When RhTe$_2$ (rhodium ditelluride) (Pnnm, orthorhombic) is calculated with r2SCAN+rVV10, the volumetric mass density is 8.32 g/cc, the cohesive energy of the solid is 4.04 eV per atom and the DOS at E$_F$ is 0.754 per eV per atom. Experiment gives RhTe2 (pyrite, Pa-3) a density of 8.89 g/cm³ (polycrystal, X-ray density from lattice parameter).

We ran derived from perturbation theory for the dielectric response (r2SCAN) on BaHfSe3 (Pnma) and found that its maximum principal refractive index n$_{max}$ is 3.04 and its largest principal value of Z*(Hf) is 7.66 e.

When Na9H4F5 (C2/m) is calculated with HSE06+D3, the ΔH$_f$ is -1.76 eV per atom.

We ran HSE06 on Ag$_3$AsS$_3$ (silver orthothioarsenite) (R3c, rhombohedral) and found that its theoretical electronic band gap is 1.90 eV. In experiments on it, the band gap is 1.85 eV (proustite, powder, diffuse reflectance spectroscopy).

We ran r²SCAN on As$_4$CsF$_{13}$ (I$\bar{4}$, tetragonal) and found that its magnetic moment per atom is 0.00 μB/atom.

We ran r2SCAN+rVV10 with independent particles and G0W0's gap on rhombohedral germanium(II) selenide and found that its high-frequency dielectric constant ε$_∞$ in the independent-particle approximation is 23.53.

We ran r2SCAN+rVV10 on tetragonal palladium monosulfide and found that its static dielectric constant κ is 20.7.

When AgIn$_5$Te$_8$ (P$\bar{4}$2m, tetragonal) (temperature: 300) is calculated with Boltzmann equation in PET-OMat, on a structure that the potential relaxed and DFT didn't, the proportion of lattice thermal conductivity due to interband phonon tunnelling at 300 K (Boltzmann transport, machine-learned interatomic potential) is 6 %, the relative contribution of four-phonon processes to the scattering of heat-carrying modes at 300 K, from the Boltzmann transport equation with a machine-learned potential is 19 % and the phonon mean free path at 50% cumulative lattice thermal conductivity at 300 K (BTE, machine-learning potential) is 44.6 nm.